Simulation summary

cubic perovskite SrTiO3, ε_[110] = -1.2%, uniaxial by LDA (VWN) -> computed band-gap energy 1.75 eV; vs experiment: unstrained SrTiO3 (Pm-3m): band gap 3.2 eV (bulk)
monoclinic TaVO5 [P2/m, no. 10] by PBEsol -> computed Eg^dir 0.612 eV
tetragonal GeTi2SnS6 [P4/mmm, no. 123] by PET-OMAD-S (machine-learned potential) -> average volume per atom 20.2 Å^3/atom
IrNiSi2 [Pmm2] by optB88-vdW -> computed band-gap energy 0.00 eV
orthorhombic SrSnO3 [Imma, no. 74], ε_[100] = +1.6%, uniaxial by PBE -> longest O–neighbour distance in the first coordination sphere 2.100 angstrom, mean lateral strain ε_lat -0.351 %
trigonal Li2CaSiO4 [P3121, no. 152], ε_[0001] = +1.2%, uniaxial by PET-OMat-S (machine-learned potential) -> average volume per atom 11.0 Å^3/atom; vs experiment: unstrained Li2CaSiO4 (I-42m): volume 10.33 Å³/atom (diffraction)
monoclinic SnSi3O8 [C2, no. 5], -2% (001) biaxial strain by rigid-ion Morse (force field) -> average volume per atom 14.2 Å^3/atom
orthorhombic InI [Cmcm, no. 63], at p = 1.5 GPa by HSE06@PBE -> computed Eg^dir 1.525 eV
rhombohedral SrLu2SnO6 [R32, no. 155] by MACE-MPA-0 (machine-learned potential) -> minimum optical phonon frequency ω_min at the Γ point (imaginary modes negative) -176.8 1/cm
orthorhombic InGaAlP3 [Imm2, no. 44] by PBEsol -> hole effective mass (harmonic mean over directions) 0.232 m₀, Voigt–Reuss–Hill shear modulus 41.95 GPa, modulus of elasticity (Hill average) 106.9 GPa
monoclinic B2NP [Cm, no. 8] by PBE -> conduction-band effective mass 0.47 m₀
ringwoodite (Mg2SiO4), ε_[110] = -1.6%, uniaxial by mBJ -> conduction-band effective mass 0.45 m₀